Calculated properties

Within rVV10, YLF (YLF) is found to have a bulk modulus of 85 GPa. Experiment gives LiYF4 (I41/a) a bulk modulus of 81 GPa (Voigt average of ultrasonic elastic constants). Sn2P2S6 (space group Pc) was studied in PBEsol, where its energy of formation equals -0.4 eV per atom. Within LAK, MnIrSn (space group F-43m) is found to have a spin moment of Mn of 4.04 μB. Within HSEsol, gahnite (zinc aluminate) is found to have a computed least direct gap of 6.07 eV. perovskite KCoF3 (space group Pm-3m) was studied in revTPSS, where its energy of formation equals -2.2 eV per atom. Within revPBE, ZnCr2Se4 (space group Fd-3m, cubic) is found to have a volume of 22 Å³ per atom. zinc telluride was studied in RPBE, where its elastic constant C33 equals 57.0 GPa, its elastic constant C44 equals 27.7 GPa and its elastic constant C66 equals 27.7 GPa. As measured, ZnTe (F-43m) has a C44 of 31.2 GPa (cubic). Within LDA, cubic strontium fluoride (space group Fm-3m, cubic) is found to have an energy of formation of -4.2 eV per atom. As measured, SrF2 (Fm-3m) has a formation enthalpy of -289 kcal/mol (298 K). Within vdW-DF3-opt2, rock salt ytterbium monosulfide is found to have a lattice constant a of 5.515 Å. In experiments on it, a = 5.692 Å. sillenite bismuth silicon oxide (r²SCAN-relaxed geometry) was studied in HSE06 with spin-orbit coupling, where its computed least direct gap equals 3.50 eV. Within BEEF-vdW, spinel manganese ferrite is found to have an energy of formation of -1.4 eV per atom. Experiment gives MnFe2O4 (Fd-3m) a formation enthalpy of -1229 kJ/mol (298 K). Sb5O7I (space group P2_1/c, monoclinic) was studied in rev-vdW-DF2, where its volume equals 19 Å³ per atom. Experimentally, Sb5O7I (P21/c) has a volume of 19.20 Å³/atom (diffraction). Within r2SCAN+D4, Ta2AlC MAX phase (space group P63/mmc) is found to have an isotropic shear modulus of 131 GPa, an isotropic Young's modulus of 325 GPa, an isotropic Poisson's ratio of 0.243, an elastic constant C11 of 363 GPa, an elastic constant C12 of 136 GPa and an elastic constant C13 of 136 GPa. When it is measured, the shear modulus is 121 GPa (211 MAX phase), the Young's modulus is 292 GPa (polycrystal, experiment) and the Poisson's ratio is 0.2 (211 MAX phase). Within r2SCAN, harmonic, K3GdF6 (space group P21/c) (remark: with Born charges and ε∞ in PBEsol) is found to have a highest phonon at Γ with LO-TO splitting of 459 cm⁻¹. Within PBE+D3, yttrium platinum antimonide (space group F-43m, cubic) is found to have a lattice constant a of 6.539 Å. Experiment gives it a = 6.532 Å (powder). skutterudite CoAs3 (space group Im-3) was studied in rev-vdW-DF2, where its elastic constant C33 equals 250 GPa, its elastic constant C44 equals 78.2 GPa and its elastic constant C66 equals 78.2 GPa.